GGA-PBEsol gives Cd_Sn (q = 0) in Ag2CdSnSe4 (Pm, no. 6) (simulation box of 32 atoms) a computed maximum gap around the Fermi energy of 0.206 eV and a computed energy separation between the highest filled and lowest empty states of 0.000 eV.
HSE06@PBE predicts that S_i (q = 0) in demicheleite-(I) (BiSI) (Pnma, no. 62) (simulation box of 24 atoms) has a computed maximum gap around the Fermi energy of 1.890 eV and a computed energy separation between the highest filled and lowest empty states of 1.890 eV. As measured, undoped BiSI (Pnma) has an optical gap of 1.64 eV (optical absorption).
HSE gives Cd_In (8-fold site) in Y3In4 (R-3, no. 148) (1-in-16 replacement) an average DOS within approximately ±0.4 eV of the Fermi level of 0.502 states/eV per atom.
r²SCAN predicts that Au3TaS4 (P-43m, no. 215) has a bulk modulus B_0 of 37 GPa.
HSEsol gives Co5Pt3Ni6 (P3m1) (remark: doubtful: the cell isn't fully relaxed) an average DOS within approximately ±0.4 eV of the Fermi level of 0.462 states/eV per atom, a spin polarization around the Fermi energy of -46.65 % and a maximum spin magnetic moment on a single atom of 2.213 μB.
GGA-PBEsol predicts that a neutral Pt vacancy (site 4 of 5) in Pt12AgZn3 (P4/mmm) (32-atom cell) has an average DOS within approximately ±0.4 eV of the Fermi level of 0.760 states/eV per atom.
GGA-PBEsol gives Mn2PtCu (F222, no. 22) (remark: not the ground state) an average DOS within approximately ±0.4 eV of the Fermi level of 0.814 states/eV per atom, a spin polarization around the Fermi energy of -5.26 %, an arithmetic mean of the Voigt and Reuss shear moduli of 66.70 GPa, a Young's modulus (Voigt–Reuss–Hill average) of 175.2 GPa, a maximum spin magnetic moment on a single atom of 3.554 μB and a Poisson's ratio (Voigt–Reuss–Hill average) of 0.313.
rVV10 predicts that Tl2HfSe3 (P21/m) has a volume per atom of 28.9 Å³ per atom. In the lab, it shows a volume of 27.78 Å³/atom (296 K, diffraction).
r²SCAN predicts that Ce_Ta in AlB2-type TaB2 (x_Ce = 25%) has an a-axis length of 3.140 Å, a lattice constant c of 3.502 Å, an average bond length at the dopant site (12 nearest neighbors) of 2.548 Å and an atomic volume change ΔΩ/Ω_0 of 9.691 %.
GGA-PBEsol gives the (110) face of Sc4AgZn5 (P4/mmm, no. 123) (d_slab = 6.9 Å) a surface energy σ of 1.34 J/m^2.
HSE gives Va_Si (q = 0) in Hf2TiSi2 (P4/mbm, no. 127) (30 atoms per supercell, pure elements as reference) (remark: doubtful: it includes the strain energy of another functional's geometry) an E_f of 3.81 eV.
GGA-PBEsol predicts that the (101) face of PtPd2Al (I4/mcm, no. 140) (d_slab = 4.4 Å) has a work function Φ of 5.18 eV.